First-principles data

Pd8BiP3 (Cm)
functional: DFT-r2SCAN
mean atomic volume: 16.1 Å³/atom

HgSe (Pmmn)
functional: PET-OMAD-S (machine-learned potential)
mean atomic volume: 31.4 Å³/atom
experiment: HgSe (F-43m): volume = 28.15 Å³/atom (diffraction)

Ra2Si (Fm-3m)
functional: PET-MAD-S 1.6 (machine-learned potential)
mean atomic volume: 44.5 Å³/atom

PtGeSe (Pca21)
functional: DFT-PBEsol
mean atomic volume: 18.2 Å³/atom
experiment: volume = 18.24 Å³/atom (diffraction)